DFT results

[PBEsol] pristine Si(001)(2×1), band of the wag of AsH2 bonded to Si (one mode per cell) at the reacting site after the step AsH3(g) → AsH2* + H* (at the two atoms of one dimer (bare Si and bare Ge)), A_cell = 2.4 nm² (remark: not checked against measurements; the product may have lower forms): out-of-plane IR intensity per cell = 3.7 km/mol
[HSE06 on r2SCAN geometries] In-Ga-Zn oxide (amorphous, 1:3:2 metal atomic ratio), Ga atom (bonded to 4 O at 1.82 to 1.87 Å), pristine, quenched model 2 (remark: such values missed their lab check; a learned potential made the glass): ⁷¹Ga quadrupolar coupling constant C_Q = -6.9 MHz
[HSE06] α-quartz SiO₂ [P3₂21], oxygen divacancy (V_O–V_O), charge -1, spin 1/2, about C2 symmetry, nucleus: O with 2 Si at 1.61 Å, 3.67 Å from the atom with the most spin, mean of 2 alike: a_iso(¹⁷O) = -6.08 MHz, A_dip(¹⁷O) (A∥ = A_iso + 2A_dip) = -0.68 MHz, nuclear quadrupole coupling constant of ¹⁷O = -5.58 MHz, ηQ = 0.15, spin-up minus spin-down electron count in the atom's Voronoi cell = 0.016 electrons, site-projected net spin of s character (PAW sphere) = 0.001 electrons
[transition-state theory on rev-vdW-DF2//r2SCAN+rVV10] a-Si₃N₄ slab terminated by NH₂ (4.3 nm⁻²) and NH (4.3 nm⁻²), dichlorobis(cyclopentadienyl)hafnium adsorbed on a full inhibitor layer of acetylacetone (enol) (bound by Hacac + NH2* → C5H7O2* + NH3; 3.4 per nm²), less one molecule per cell,, slab cell with a surface area of 1.16 nm² (remark: not checked against measurements; one patch of a glass that a learned potential made; the slab has a lower form; with estimated vibrations): Arrhenius activation energy Ea,des for desorption of the intact molecule, T = 250 °C = 0.80 eV, decadic logarithm of the molecular desorption rate constant in s⁻¹ at 150 °C = 8.1, decadic logarithm of the molecular desorption rate constant in s⁻¹ at 250 °C = 9.9, decadic logarithm of the molecular desorption rate constant in s⁻¹ at 350 °C = 11.2
[ωB97M-V/SMD//B3LYP-D4 with 12 explicit outer waters] [Sn(C₆H₅N₃)(OH)(H₂O)₂]+ in aqueous media, seesaw, singlet, ligand bound by 1 ring N, protonated at ring N; ligand, in any protonation state: benzotriazole: total intrinsic atomic orbital (IAO) charge on the outer waters = 0.12 e
[r2SCAN + spin-orbit coupling] InNi₂La [Pmma], geometry optimized at the r²SCAN level, axis convention b < a < c: ⟨vF⟩ = 4.51 ×10⁵ m/s
[ωB97M-V/SMD//B3LYP-D4 with no outer waters] [Au(NH₃)(OH)](aq), singlet state, linear geometry: Au-NH3 bond order (Wiberg) = 0.39, Au-OH bond order (Wiberg) = 0.43
[transition-state theory on rev-vdW-DF2//r2SCAN+rVV10] Br-covered Cu(111) (4.6 Br atoms per nm² on the terrace), etch step *CuBr + *Br → CuBr2(g) (the Cu is an adatom, and takes Br from the terrace), A = 0.88 nm² per surface cell (remark: not checked against measurements; the products lie above the transition state; the saddle may be that of another motion): log10 of the rate constant of the barrier-crossing step at 25 °C, with k in s⁻¹ = 11.1, log10 of the rate constant of the barrier-crossing step at 250 °C, with k in s⁻¹ = 11.7, log10 of the rate constant of the barrier-crossing step at 600 °C, with k in s⁻¹ = 12.1
[r2SCAN] the Σ61 (11 1 0)[001] symmetric tilt grain boundary in bcc W: distance from the centre of the largest interstitial void to the nearest atomic nucleus = 2.37 Å
[RPBE at r2SCAN's lattice] Si2N2O [Cmc21], interstitial H next to interstitial H, charge 0, Cs symmetry, local vibrational mode: the only one, mainly a stretch of H-H: vibrational frequency in the harmonic approximation = 4486 cm-1
[PBE0-D3(BJ)/SMD//B3LYP-D4] HF₂⁻-mediated Si–O bond scission in the SiO₂ model cluster Si(OSiH₃)(OH)₂-OSiH₃ in water, 3 extra explicit H2O, [etchant] = 1 M, associative pathway (remark: this method missed its lab check; in ωB97M-V/SMD it lies below a neighboring minimum, so is no barrier from that side; the vibrations don't confirm a saddle): Gibbs free energy of the second transition state (H transfer) relative to the separated reactants at 25 °C = 39.8 kJ/mol
[r2SCAN+rVV10] ferroelectric Pca2_1 ZrO₂(001) film sandwiched between C-terminated TaC(111) electrodes under short-circuit conditions, 8-cation-layer film, NaCl-type TaC coherently strained to it, single domain, atomically abrupt interfaces, cubic fluorite as the polarization reference (remark: not checked against measurements; an electrode reconstructed): zero-field Pz of the mid-film structure (cubic fluorite reference) = 60.1 μC cm⁻², dielectric displacement at the film centre = 60.1 μC cm⁻², strain normal to the interface at the film's mid-thickness, taking bulk with the same in-plane lattice as zero = -0.8 %
[LAK on r2SCAN geometries] In-Ga-Zn oxide (amorphous, 5:1:3 metal atomic ratio), O atom (bonded to 1 In, 1 Ga and 2 Zn; 3.65 Å from the defect) at an O vacancy (charge +2; the missing O was bonded to 2 In and 2 Zn; nearest metals In at 2.4 Å, Zn at 2.5 Å, Zn at 2.5 Å, In at 2.7 Å and Zn at 3.0 Å) (remark: such values missed their lab check; a learned potential made the glass): ¹⁷O NMR quadrupolar coupling parameter C_Q = -2.68 MHz
[RPBE//rev-vdW-DF2] surface reaction Si₃H₈_ad → SiH₃SiH₂SiH₂_ad + H_ad on Si-terminated MoSi₂(112) (tetragonal phase) in the presence of 12.1 coadsorbed O per nm², lateral cell area: 1.24 nm² (remark: the layer has a lower arrangement that the search missed; the surface itself rearranges; may include a further rebuilding of the surface; any barrier to entering the layer is left out; the saddle is mainly another motion than the bond's breaking): transition-state energy referenced to the vapour-phase reactant = 1.17 eV
[r2SCAN with half a core hole] amorphous InGaZnO4 of low density (5.53 g/cm³), O atom (of a hydroxyl; neighbours In at 2.09 Å (which has 5 O), In at 2.14 Å (6 O), In at 2.52 Å (7 O); H at 0.996 Å; 1.0 Å from the defect) at interstitial H (charge +1; as a hydroxyl; nearest metals Zn at 2.5 Å, In at 2.6 Å, In at 2.6 Å, In at 2.7 Å and Ga at 2.9 Å), 1 eV broadening, energy scale calibrated to ZnO's measured peak (remark: such values missed their lab check; a learned potential made the glass): E_onset (O K-edge, σ = 0.25 Mb) = 532.70 eV, normalized first moment of the O K-edge XAS spectrum over 528–548 eV = 540.14 eV, O K-edge XAS peak position (1st of 2 peaks) = 534.3 eV, E_peak (O K-edge XAS, 2nd of 2 peaks) = 540.7 eV
[ωB97X-D3(BJ)] reactant complex of the gas-phase ligand exchange Rh(CH2CHCHCH2)Cp + AlCl3 → Rh(CH2CHCHCH2)Cl + AlCpCl2, singlet spin state: d(Al–C) for the bond formed by the reaction = 2.91 Å, MBO of the Al–C bond that forms in the reaction = 0.06
[transition-state theory on optB88-vdW//r2SCAN+rVV10] amorphous Al2O3 with 7.2 OH per nm², reaction O-H* + Ta(NMe2)5 → O-Ta(NMe2)4* + HNMe2 (Ta(NMe2)5 = pentakis(dimethylamido)tantalum), 1.11 nm² cell, gas at 10 Pa (remark: r2SCAN+rVV10 missed its lab check on sticking probabilities; one patch of a glass that a learned potential made; other bonds change too; the slab has a lower form): common logarithm of the rate coefficient for the reverse process (per second) at 250 °C = 4.8, decadic logarithm of the reaction probability per incident molecule at 250 °C = 0.0
[ωB97M-V//ωB97X-D3(BJ)] gaseous IrO2Cl2, name: dichlorodioxoiridium: cation relaxation energy (E_relaxed − E_neutral geometry) = -0.28 eV, E(anion//anion) − E(anion//neutral) = -1.37 eV
[RPBE] Ni at the Cu/TaN coincidence phase boundary, (111) plane of Cu against the Ta-terminated (0001) plane of WC-type TaN, areal solute density 1/0.66 nm⁻², commensurate 4:3 surface cells, θ = 30°, ε(TaN) = -0.6%, -0.6% (remark: the same calculation in r2SCAN missed its lab check; an idealized interface, with no sites tried inside the TaN; the conductor would break within itself first): free-surface minus interface segregation energy per solute atom (Rice-Wang, negative = embrittling), with the solute on the Cu fracture surface = 0.30 eV
[PBE0-D3(BJ)//ωB97X-D3(BJ)] gas-phase dissociative ionization e⁻ + Hf(iPr)Cl3 → HfCl3 + iPr⁺ + 2 e⁻ (remark: not checked against measurements): thermochemical threshold at 0 K = 10.30 eV
[RPBE] Σ53 (6-41)[11-2] symmetric tilt grain boundary in bcc Mo (remark: not checked against measurements): work of separation = 3.78 J/m2
[rev-vdW-DF2] H-transfer step from adsorbed AlHF to the Ru(0001) surface, AlHF* → AlF* + H* (remark: this method puts whole depositions too far uphill): ΔE_rxn (species adsorbed separately) = -0.08 eV
[PBEsol + non-self-consistent spin-orbit coupling on rescaled r2SCAN geometries] Os [P6₃/mmc], freestanding (101̄0) thin film (t = 0.71 nm), 6 atomic layers, Os termination top and bottom, bulk-truncated d12 = 0.79 Å (remark: functionals differ widely on its moments): density of states at the Fermi level = 1.33 states/(eV atom)
[r2SCAN] TiRe [Pm-3m]: lattice constant a = 3.1036 Å; vs measured: a = 3.118 Å (diffraction)